Computed values

tetragonal TlInTe2 in I4/mcm by revTPSS -> enthalpy of formation -0.4 eV atom⁻¹
orthorhombic WTe2 by hybrid DFT (HSE06) -> enthalpy of formation -0.2 eV atom⁻¹ [lab value: formation enthalpy = -38 kJ/mol (single crystal, 298.15 K, fluorine combustion calorimetry)]
alpha-MoO3 in Pnma by rev-vdW-DF2 -> enthalpy of formation -2.0 eV atom⁻¹ [lab value: formation enthalpy = -180.3 kcal/mol (orthorhombic MoO3 type, 298 K)]
strontium iron arsenide (SrFe2As2) in I4/mmm by DFT (r2SCAN) -> enthalpy of formation -0.6 eV atom⁻¹
Mn-Ni compound MnNi in P4/mmm by r2SCAN0 -> enthalpy of formation -0.5 eV atom⁻¹
vacancy-ordered double perovskite Cs2TeBr6 by hybrid DFT (HSE06) -> enthalpy of formation -1.2 eV atom⁻¹
AgAuTe4 in P2/c by r2SCAN+rVV10 -> enthalpy of formation -0.1 eV atom⁻¹
sodium titanium oxide (Na2Ti6O13) in C2/m by DFT (PBEsol) -> enthalpy of formation -3.0 eV atom⁻¹ [lab value: formation enthalpy = -6320 kJ/mol (powder, 298.15 K, hydrofluoric acid solution calorimetry)]
dolerophanite (Cu2O(SO4)) by PBE0 -> enthalpy of formation -1.1 eV atom⁻¹ [lab value: formation enthalpy = -927.6 kJ/mol (298 K)]
K4Ge(P2S6)2 in C2/c by r2SCAN+rVV10 -> enthalpy of formation -0.8 eV atom⁻¹
CsIO3 in R3m by HSE06+D3 -> enthalpy of formation -1.0 eV atom⁻¹ [lab value: CsIO3 (phase not stated): formation enthalpy = -525.9 kJ/mol (298 K)]
Hf-Ag compound HfAg in P4/nmm by r2SCAN+rVV10 -> enthalpy of formation -0.1 eV atom⁻¹
Nowotny chimney-ladder Mn15Si26 by r2SCAN+D4 -> enthalpy of formation -0.3 eV atom⁻¹
cubic spinel ZnGa2O4 by vdW-DF2 -> enthalpy of formation -1.9 eV atom⁻¹
SrSn2Se4 in Fdd2 by DFT (r2SCAN) (remark: it relaxed far from the starting structure) -> enthalpy of formation -1.0 eV atom⁻¹
pyrite-type SiAs2 by r2SCAN-L -> enthalpy of formation 0.1 eV atom⁻¹ [lab value: SiAs2 (Pbam): formation enthalpy = -11.1 kJ/mol (298 K, direct synthesis drop calorimetry)]